Computed values

HfPtSe₄ (C2/m), under biaxial strain of +1% in the (100) plane by rev-vdW-DF2 -> volume 24 Å³/atom
Li₂CdMn₃O₈ (R3̄m), +3% (112̄0) biaxial strain, out-of-plane dimension fixed by PBE -> magnetic moment 0.6 μB/atom
PtSi₃P₂ (P1) by BLYP (remark: doubtful: it includes the strain energy of another functional's geometry) -> formation energy -0.3 eV/atom
CdGeAs4P2 (P-6m2), at 12 GPa by PBEsol -> volume 17 Å³/atom
Fe2Co4InSb (R-3m), +4.5% shear strain between [11-20] and [1-100] by PBE -> mean distance to the nearest neighbour 2.530 Å, shortest distance from Fe to its first shell of neighbours 2.502 Å, longest distance from Fe to its first shell of neighbours 3.070 Å
Ba₂TiMoO₆ (Fm3̄m), in the unit cell of Pb₂TiMoO₆ by PBE -> mean distance to the nearest neighbour 2.164 Å, mean distance from the Ba site to its 12 nearest neighbours 2.828 Å
cadmium(II) bromide (CdBr₂), free-standing 2D crystal, under an in-plane biaxial strain of -0.75% by PBE -> energy relative to the unstrained cell 0.759 meV/atom, mean in-plane stress, positive in tension -0.277 N/m
K₅AgS₃ (P6̄2m) by PBEsol -> density 2.305 g/cm³, mean distance to the nearest neighbour 2.852 Å, lattice constant a 8.456 Å, lattice constant c 4.647 Å, mean distance from the S site to its first shell of neighbours 2.478 Å
W₂MoN₃ (P6̄m2), [11̄00] axis strained uniaxially by -3% by MACE-MPA-0 (machine-learned potential) -> volume 10 Å³/atom
Fe₃Co₂Pd₅ (C2/m) by SevenNet-l3i5 (machine-learned potential) -> lowest optical phonon at the zone centre (negative if imaginary) -38.28 cm⁻¹
tungsten triselenide (WSe₃) (P4/ncc) by r²SCAN+D3(BJ) -> lattice constant a 6.174 Å, lattice constant c 11.99 Å, density 6.114 g/cm³, mean distance to the nearest neighbour 2.345 Å, shortest distance from W to its first shell of neighbours 2.238 Å, longest distance from W to its first shell of neighbours 2.453 Å
Ba₂ZrSnO₆ (Fm3̄m) by PBE -> volume 15 Å³/atom
MnSi (P63/mmc) by PBE -> magnetic moment 1.2 μB/atom [measured: MnSi (P213): saturation moment per atom = 0.2 μB (magnetization measurement)]
Mo₂S₃Se (P3m1), [112̄0] axis strained uniaxially by +3.6% by PBE0@PBE -> calculated band gap 1.7 eV [measured: Mo2S3Se (alloy, P63/mmc): optical gap = 1.79 eV (1 layer, photoluminescence)]
Ge4SSe3 (Pm), -0.8% biaxial strain in the (001) plane by rev-vdW-DF2 -> hole mass (harmonic mean over directions) 0.368 m_e, energy relative to the unstrained cell 1.029 meV/atom, mean in-plane stress, positive in tension -0.820 GPa
GeSc₂Se₂Te₂ (I4̄m2), [100] axis strained uniaxially by +0.75% by r2SCAN -> calculated band gap 0.4 eV
Pb3Ti2SnO9 (P4mm), -0.75% biaxial strain in the (001) plane by PBE (remark: doubtful: it includes the strain energy of another functional's geometry) -> energy relative to the unstrained cell -3.411 meV/atom
zirconium oxide (ZrO₂) (Pnma) by PBEsol (remark: doubtful) -> hole mass (harmonic mean over directions) 4.243 m_e
BaSrZr₂O₆ (Amm2) by HSE06@PBE -> calculated smallest direct gap 5.477 eV
CdHgZn3S5 (R3m), -0.8% biaxial strain in the (0001) plane by WC -> calculated smallest direct gap 0.795 eV
TaAsO5 (Pnma) by PBE -> longest distance from Ta to its first shell of neighbours 2.038 Å
B6N5P (R3), -2.4% biaxial strain in the (0001) plane by PET-OMat-S (machine-learned potential) -> energy relative to the unstrained cell 22.57 meV/atom, mean in-plane stress, positive in tension -22.88 GPa
disilicon dinitride oxide (Si₂N₂O) (Imm2) by PBE -> volume 12 Å³/atom [measured: Si2N2O (Cmc21): volume = 11.81 Å³/atom (diffraction)]
Mn₃RhN (Pm3̄m) by PET-OMat-S (machine-learned potential) -> shear modulus (Hill average) 49.09 GPa, Young's modulus (Hill average) 132.5 GPa, elastic constant C11 212.1 GPa, elastic constant C12 114.0 GPa, elastic constant C44 49.10 GPa, Poisson's ratio (Hill average) 0.349